Computed values

r2SCAN+U run on cubic potassium manganese chloride finished: atomic volume = 25 Å^3/atom
r2SCAN+rVV10 run on silver manganese fluoride (AgMnF6) (P-1, no. 2) finished: atomic volume = 12 Å^3/atom
r2SCAN run on BiCoO3 (I4/m) finished: atomic volume = 13 Å^3/atom
r2SCAN+U run on NiTcF6 (R-3) finished: atomic volume = 12 Å^3/atom
r2SCAN run on PbAu2O4 (I41/a) finished: atomic volume = 14 Å^3/atom
r2SCAN run on scandium palladium boride (ScPd2B) (P6_222, no. 180) finished: atomic volume = 15 Å^3/atom
r2SCAN+rVV10 run on RbIn2Br6 (P-4) finished: atomic volume = 37 Å^3/atom
r2SCAN+rVV10 run on I2 N3 Zr3 (Immm, no. 71) finished: atomic volume = 21 Å^3/atom
HSEsol run on potassium sodium sulfide (K5NaS3) (Imm2, no. 44) finished: atomic volume = 31 Å^3/atom
r2SCAN run on platinum indium selenide (Pt2InSe3) (P-3m1, no. 164) finished: atomic volume = 22 Å^3/atom
r2SCAN+rVV10 run on zinc cobalt sulfide (ZnCo2S4) (Pmn2_1, no. 31) finished: atomic volume = 19 Å^3/atom
r2SCAN run on cesium rubidium rhodium fluoride (Cs2RbRhF6) (Fm-3m, no. 225) finished: atomic volume = 20 Å^3/atom
PBE run on CaP2O3N2 (Pmc21) finished: atomic volume = 13 Å^3/atom
r2SCAN+U run on O7 P2 V1 (Fdd2, no. 43) finished: atomic volume = 13 Å^3/atom [observed: O7 P2 V1 (P21): volume = 12.38 Å³/atom (diffraction)]
r2SCAN run on manganese iron cobalt arsenide (MnFeCoAs) (F-43m, no. 216) finished: atomic volume = 12 Å^3/atom
r2SCAN run on Lu3YMg2Cd2 (P-4m2) finished: atomic volume = 25 Å^3/atom